Calculated properties

## CrTi₆C₄Al [No. 187]
DFT (PBE) results
density of states within about 0.4 eV of the Fermi energy: 0.442 states/eV per atom
spin polarisation in the vicinity of the Fermi level: 6.10 %
largest atomic spin magnetic moment: 2.537 μ_B

## GaIn₂P₃ [No. 44], -0.8% strain applied along the [001] axis
DFT (r2SCAN) results
longest Ga–neighbour distance in the first coordination sphere: 2.408 Å

## GeTi₃O₈ [No. 160], under biaxial strain of +3.6% in the (0001) plane
PET-OMAD-S (machine-learned potential) results
elastic strain energy: 22.33 meV atom⁻¹
mean in-plane normal stress in the tension-positive convention: 4.392 GPa

## MgZn4O5 [R3m]
DFT (PBEsol) results
formation energy from the elements: -1.72 eV/atom

## VCdAsO₆ [No. 2]
DFT-LDA results
remark: doubtful
mh* (harmonic average over directions): 1.282 m_0

## ZrSrO₃ [No. 62]
DFT (PBEsol) results
density ρ: 5.493 g/cm^3
mean distance to the closest neighbouring atom: 2.176 Å
unit-cell parameter a: 5.821 Å
cell parameter along the b axis: 8.172 Å
unit-cell parameter c: 5.766 Å
average nearest-neighbor distance at the 6-coordinate Zr site: 2.095 Å
measured: density = 5.458 g/cm³ (perovskite, from unit-cell volume), a = 4.101 Å (perovskite, on the paper's own axes)

## Pb₃Ge₂Si [No. 156], P = 0.5 GPa
DFT-LDA results
density of states within about 0.2 eV of the Fermi energy: 0.084 states/eV per atom

## ordered W₀.₅Mo₀.₅Te₂ [No. 187], under biaxial strain of +0.5% in the (0001) plane
LDA+SOC results
me*: 0.46 m_0

## cubic antiperovskite SnCa₃O, +1.5% strain applied along the [001] axis
DFT-LDA results
elastic strain energy: 1.651 meV atom⁻¹
σ (uniaxial, tension positive): 1.633 GPa

## Ga3AlAs2Bi2 [P3m1]
PET-MAD-S 1.6 (machine-learned potential) results
lowest Γ-point phonon frequency excluding acoustic modes (imaginary reported as negative): 32.53 cm⁻¹

## ordered W₀.₇₅Mo₀.₂₅S₂ [No. 187]
GFN1-xTB (tight binding) results
mh* (harmonic average over directions): 0.703 m_0

## Ta₂O₅ [No. 65]
PET-OMAD-S (machine-learned potential) results
remark: without LO-TO splitting
highest-frequency Γ mode without LO–TO splitting: 829 cm⁻¹

## NbTaMo2 [Fm-3m], -2% biaxial strain in the (001) plane
SevenNet-0 (machine-learned potential) results
volume per atom: 16.8 Å³ per atom

## WZrGe₄ [No. 3], under biaxial strain of +1% in the (001) plane
DFT (PBE) results
unit-cell parameter a: 6.940 Å
cell parameter along the b axis: 5.077 Å
unit-cell parameter c: 8.680 Å
density ρ: 9.214 g/cm^3
mean distance to the closest neighbouring atom: 2.690 Å
shortest W–X distance (X in the first shell): 2.676 Å

## ZrNCl, sheet, -2.4% biaxial strain in its plane
DFT (PBEsol) results
lowest Γ-point phonon frequency excluding acoustic modes (imaginary reported as negative): 62.18 cm⁻¹

## CdNi2S2O10 [Fddd]
PBE+U results
net spin moment: 0.00 Bohr magnetons per atom

## VNbO₄ [No. 65]
DFT (PBE) results
net spin moment: 0.32 Bohr magnetons per atom

## ZrSnGe₂ [No. 115]
RPBE results
volume per atom: 31.4 Å³ per atom

## AlScO₃ [No. 155]
DFT (PBEsol) results
volume per atom: 10.0 Å³ per atom
measured: AlScO3 (Pnma): volume = 9.30 Å³/atom (diffraction)

## NdLaH₆ [No. 166], under biaxial strain of +0.75% in the (0001) plane
DFT-LDA results
strain perpendicular to the (0001) plane: -0.226 %

## Ga₃YN₄ [No. 47]
MS2 results
remark: doubtful
density of states within about 0.2 eV of the Fermi energy: 0.042 states/eV per atom

## MnPS₃ [No. 12], under biaxial strain of -3% in the (001) plane
rev-vdW-DF2 results
unit-cell parameter a: 5.814 Å
cell parameter along the b axis: 10.08 Å
unit-cell parameter c: 6.753 Å
density ρ: 3.184 g/cm^3
mean distance to the closest neighbouring atom: 2.131 Å
shortest S–X distance (X in the first shell): 2.030 Å
measured: MnPS3 (C2/m): a = 6.077, b = 10.524, c = 6.796 Å (on the paper's own axes)

## ordered Na₀.₅Li₀.₅CuSe [No. 99]
DFT (PBEsol) results
unit-cell parameter a: 3.914 Å
unit-cell parameter c: 6.778 Å
density ρ: 5.038 g/cm^3
mean distance to the closest neighbouring atom: 2.605 Å

## InY₃N₄ [No. 65]
CHGNet 0.3.0 (machine-learned potential) results
GH: 49.39 GPa
VRH-averaged elastic modulus E: 133.0 GPa
ν_VRH: 0.347
longitudinal sound speed in the polycrystalline material: 5.799 km/s
polycrystalline transverse sound velocity: 2.808 km/s
Debye temperature ΘD from the average sound velocity: 385.3 K

## BeCdSeTe [No. 156]
DFT (PBEsol) results
remark: doubtful: it includes the strain energy of another functional's geometry
formation energy from the elements: -0.38 eV/atom

## AlCu [No. 221]
DFT (r2SCAN) results
density of states within about 0.2 eV of the Fermi energy: 0.289 states/eV per atom
mean Fermi velocity ⟨vF⟩: 9.040 10⁵ m/s

## ScB₃N₄ [No. 44]
DFT-LDA results
volume per atom: 9.7 Å³ per atom

## ZnTiBi2 [P3m1], -1.2% biaxial strain in the (0001) plane
DFT (PBE) results
unit-cell parameter a: 4.324 Å
unit-cell parameter c: 7.542 Å
density ρ: 7.222 g/cm^3
mean distance to the closest neighbouring atom: 2.797 Å
shortest Zn–X distance (X in the first shell): 2.805 Å
longest Zn–neighbour distance in the first coordination sphere: 2.915 Å

## NiCo₅Ta₂Ti₂ [No. 99]
DFT (r2SCAN) results
remark: doubtful: it includes the strain energy of another functional's geometry
formation energy from the elements: -0.19 eV/atom

## GaAl₂Au₃Te₆ [No. 8]
revPBE results
density of states within about 0.4 eV of the Fermi energy: 0.315 states/eV per atom

## Sn₃Ca₂BaO₉ [No. 123]
DFT (PBEsol) results
mh* (harmonic average over directions): 1.429 m_0

## Cu₃NaOS [No. 160]
DFT (r2SCAN) results
remark: doubtful
mh* (harmonic average over directions): 1.171 m_0